| Formula | Symmetry | Case | Functional | Remark | Result | measured |
|---|---|---|---|---|---|---|
| Hg2SeTe | P-4m2 | - | PET-OMat-S (machine-learned potential) | without LO-TO splitting | ω_max(Γ) 134 cm-1 | - |
| GaAlSb2 | Pm | -1.6% uniaxial strain along [010] | HSE06@PBE | - | calculated energy band gap 1.13 eV | - |
| NbReSTe3 | P3m1 | - | LAK | doubtful: it includes the strain energy of another functional's geometry | formation enthalpy -0.19 eV atom⁻¹ | - |
| ScAlGa2N4 | R3m | - | MACE-MPA-0 (machine-learned potential) | - | Hill shear modulus 116.6 GPa; VRH Young's modulus 296.8 GPa; elastic constant C11 422.9 GPa; elastic constant C12 139.5 GPa; elastic constant C13 96.08 GPa; elastic constant C33 449.9 GPa | - |
| ScCd | Pm-3m | cell parameters taken from ScAg | PET-OMat-S (machine-learned potential) | - | compression modulus 96 GPa | - |
| NaCl | - | - | GW (G0W0 from PBE) | - | calculated energy band gap 8.21 eV | band gap 8.5 eV (NaCl type) |
| NbZrO4 | P-4m2 | - | PBE | - | electronic density of states near the Fermi level (within about 0.2 eV) 0.646 states/eV per atom | - |
| CuAu-ordered Ga2PAs | - | cell parameters taken from Al2PAs | GFN1-xTB (tight binding) | - | Hill shear modulus 37.62 GPa; VRH Young's modulus 99.35 GPa; elastic constant C11 151.2 GPa; elastic constant C12 50.68 GPa; elastic constant C13 75.43 GPa; elastic constant C33 124.2 GPa | - |
| double perovskite Ba2CaMoO6 | - | biaxially strained by +3% in the (001) plane | PBEsol | - | calculated E_g^dir 2.030 eV | - |
| Hf3ZrO8 | Amm2 | - | optB88-vdW | - | electron effective mass m* 0.96 m0 | - |
| B2 SnSb | - | - | SCAN | - | volume 26.9 A^3/atom | SnSb (Fm-3m): volume 28.79 Å³/atom (diffraction) |
| TiTaW2Co12 | Amm2 | +1.5% biaxial strain in the (001) plane, other dimensions held | LDA | - | calculated energy band gap 0.00 eV | - |
| PbHgTe2 | R-3m | - | PBE | - | elastic constant C13 33.05 GPa; elastic constant C33 57.62 GPa; elastic constant C44 12.12 GPa; Hill-averaged Poisson ratio 0.373; speed of sound (longitudinal, polycrystalline) 2.588 km/s; transverse wave speed c_T in a polycrystalline solid 1.165 km/s | - |
| Pd2PtCo3O6 | C2/m | under an applied pressure of 2.5 GPa | PET-OMAD-S (machine-learned potential) | - | volume 10.0 A^3/atom | - |
| SbAl2P3 | P3m1 | - | LDA | - | volume 22.8 A^3/atom | - |
| Pd3AlPb2I2 | Imm2 | - | r2SCAN+rVV10 | - | electronic density of states near the Fermi level (within about 0.2 eV) 0.320 states/eV per atom | - |
| GeCrTe3 | - | sheet, +1.6% biaxial strain in its plane | PBEsol | - | average nearest-neighbour interatomic distance 2.597 Å; geometric thickness (center to center of the outermost atoms) 3.340 Å; distance from chromium to the closest atom in its first coordination shell 2.742 Å; longest Cr bond length in the first coordination shell 2.742 Å | - |
| Cs2VO3F | Pnma | - | r²SCAN | - | net magnetic moment μ 0.00 μ_B/atom | - |
| CuFeP2O7 | C2 | - | MACE-MPA-0 (machine-learned potential) | - | Hill shear modulus 29.88 GPa; VRH Young's modulus 80.64 GPa; Hill-averaged Poisson ratio 0.349; speed of sound (longitudinal, polycrystalline) 5.788 km/s; transverse wave speed c_T in a polycrystalline solid 2.784 km/s; Debye temperature from elastic wave velocities 413.0 K | - |
| TaSbO5 | Cmcm | - | PBE | - | density 6.438 g/cm^3; average nearest-neighbour interatomic distance 1.938 Å; unit-cell edge length a 3.896 Å; b lattice parameter 13.14 Å; c-axis lattice parameter 7.710 Å; average distance from the Sb site to its 6 nearest neighbors 2.002 Å | - |
| Hf2N2O | Cmc2_1 | - | PBE | - | electron effective mass m* 0.86 m0 | - |
| CuInSe2 | R3m | -1.5% biaxial strain in the (10-10) plane | PBE | - | c-axis lattice parameter 20.09 Å; density 5.581 g/cm^3; average nearest-neighbour interatomic distance 2.487 Å; distance from copper to the closest atom in its first coordination shell 2.427 Å; longest Cu bond length in the first coordination shell 2.537 Å; perpendicular strain ε_⊥ along the (10-10) normal 1.363 % | unstrained CuInSe2 (chalcopyrite, I-42d): density 5.77 g/cm³ |
| BaSrHf2O6 | P4/mmm | - | LDA | - | electron effective mass m* 0.45 m0 | - |
| SnGe7 | R3 | biaxially strained by +1.2% in the (0001) plane | PBE | - | perpendicular strain ε_⊥ along the (0001) normal -1.102 % | - |